Calculated properties

Cu2Ti3O8 (C2/m, monoclinic), neutral Li interstitial (Li_i), 26-atom cell; r²SCAN+D3(BJ) (remark: not the ground state); calculated largest eigenvalue gap in the neighborhood of the Fermi level 0.717 eV; calculated electronic gap between occupied and empty levels 0.000 eV
Sr3AlO (Pm-3m, cubic), neutral Al vacancy defect (Vac_Al), 40-atom cell, from the pure elements; MACE-MPA-0 (machine-learned potential); ΔEf 1.0 eV
TlInF3 (I4/mmm, tetragonal), (100) surface plane, 8.6 Å film; HISS; CBM depth below vacuum 2.6 eV
Y5NiSe4 (I4/m, tetragonal); r²SCAN+rVV10; D(E) averaged from about 0.2 eV below to about 0.2 eV above EF 0.651 states/eV per atom
Cs2PbPdCl6 (Fm-3m, cubic); MS2; D(E) averaged from about 0.4 eV below to about 0.4 eV above EF 0.369 states/eV per atom
Ti2TaMn3 (P4/mmm, tetragonal), (110) surface plane, 8.4 Å film; DFT-PBEsol; magnetization M 0.4 μB/atom
Li6Be3SiGe2 (Imm2); DFT (r2SCAN); calculated energy band gap 0.4 eV
Ti2Co2NiSi4 (P-3m1); DFT (r2SCAN); unit-cell parameter a 3.809 Å; unit cell dimension c 9.815 Å
BaMgPdAl (R3m, rhombohedral), (11-20) surface plane, 6.7 Å film; DFT-PBEsol; γ_surf 0.8 J/m²
ScWO4 (Cmmm, orthorhombic), (010) surface plane, 3.5 Å film; DFT-PBEsol; calculated energy band gap 0.0 eV
B20 PdGa, Al substitutional on Ga (Al_Ga), 1 in 16; DFT-PBEsol; D(E) averaged from about 0.4 eV below to about 0.4 eV above EF 0.284 states/eV per atom
TiMo2NbSe8 (Pmm2, orthorhombic), Te substitutional on Se (Te_Se) (next to 1 Mo and 2 Ti), 1 in 16; r²SCAN+rVV10; D(E) averaged from about 0.4 eV below to about 0.4 eV above EF 0.571 states/eV per atom
SrRh2Zn (R-3m, rhombohedral); DFT (r2SCAN); unit-cell parameter a 4.404 Å; unit cell dimension c 15.84 Å; density 6.719 g/cm³; average distance from each atom to its closest neighbor 2.626 Å; separation of the closest pair of atoms 2.551 Å
GeSi7C7Sn (Cm, monoclinic), neutral C vacancy defect (Vac_C) (site 5 of 7), 48-atom cell, from the pure elements; PET-OMAD-S (machine-learned potential); ΔEf 2.2 eV
Rb4KF5 (Immm); DFT (r2SCAN); unit-cell parameter a 3.934 Å; b-axis length 5.583 Å; unit cell dimension c 19.73 Å
ordered WS0.5Te1.5 (Pmn21, orthorhombic), Cl substitutional on S (Cl_S), 1 in 4; r²SCAN+rVV10; unit-cell parameter a 3.448 Å; b-axis length 14.14 Å; unit cell dimension c 5.956 Å; average distance from the dopant site to its 3 nearest neighbors 2.539 Å; volumetric strain based on volume per atom 0.623 %
LuCuAs2 (P4/nmm, tetragonal), Co substitutional on Cu (Co_Cu), 1 in 8; r²SCAN+rVV10 (remark: doubtful: it includes the strain energy of another functional's geometry); substitutional energy 0.4 eV
Pd3AgCu3AuIn4 (P3m1, trigonal); DFT-PBEsol; D(E) averaged from about 0.4 eV below to about 0.4 eV above EF 0.325 states/eV per atom
LiRuBi2O6 (P21/c, monoclinic), neutral Li vacancy defect (Vac_Li), 40-atom cell, from the pure elements; r²SCAN+D3(BJ)-ATM (remark: not the ground state); ΔEf 3.9 eV
BaPdI4O12 (P1), neutral O vacancy (site 4 of 12), 36-atom cell; DFT-PBEsol; calculated largest eigenvalue gap in the neighborhood of the Fermi level 1.615 eV; calculated electronic gap between occupied and empty levels 1.615 eV; vs measured: undoped BaPdI4O12 (P1): band gap = 1.97 eV (UV-vis diffuse reflectance)
UReB4 (Cmmm), (010) surface, 13.9 Å film; r²SCAN+SOC (remark: doubtful: it includes the strain energy of another functional's geometry); γ_surf 2.8 J/m²
CrB-type NbB, Cl substitutional on B (Cl_B), 1 in 14; DFT (LDA) (remark: doubtful: it includes the strain energy of another functional's geometry); substitutional energy 4.6 eV
CsBeBr3 (Cmc21, orthorhombic), (010) surface plane, 7.1 Å film; DFT (r2SCAN); CBM depth below vacuum 1.1 eV
Pb2HgS3 (C2/m, monoclinic), (001) surface plane, 12.0 Å film; DFT-PBEsol; VBM depth below vacuum 4.5 eV
alpha-Zn3V2O8, Fe substitutional on Zn (Fe_Zn) (site 1 of 2), 1 in 6; DFT-PBEsol; calculated electronic gap between occupied and empty levels 0.020 eV
InGaAlAs3 (C2), neutral Ga-on-As antisite (next to 2 Al, 1 Ga and 1 In), 36-atom cell; PBEsol+D3(BJ) (remark: doubtful: the moment doesn't fit the electron count, so bands are partly filled on this k-mesh); calculated electronic gap between occupied and empty levels 0.000 eV
Ba5Zn4Ga (P4/mmm), (110) surface, 11.3 Å film; MACE-MPA-0 (machine-learned potential); γ_surf 0.3 J/m²
MnFe6Ga (P-6m2, hexagonal), neutral Fe vacancy defect (Vac_Fe) (site 1 of 2), 24-atom cell, from the pure elements; DFT-PBEsol (remark: doubtful); ΔEf 2.0 eV
VWAsP (Pmn21, orthorhombic), (010) surface plane, 17.1 Å film; rMS-RPBEl (remark: doubtful: it includes the strain energy of another functional's geometry); γ_surf 2.0 J/m²
NbPt2 (Immm, orthorhombic), (110) surface plane, 6.8 Å film; r²SCAN+SOC; work function Φ 4.8 eV
HfSn4S9Se (Cm, monoclinic), atomically thin sheet, 2 layers; rVV10; VBM depth below vacuum 6.3 eV
B2 RuAl (Pm-3m, cubic); hybrid DFT (HSE06); D(E) averaged from about 0.4 eV below to about 0.4 eV above EF 0.610 states/eV per atom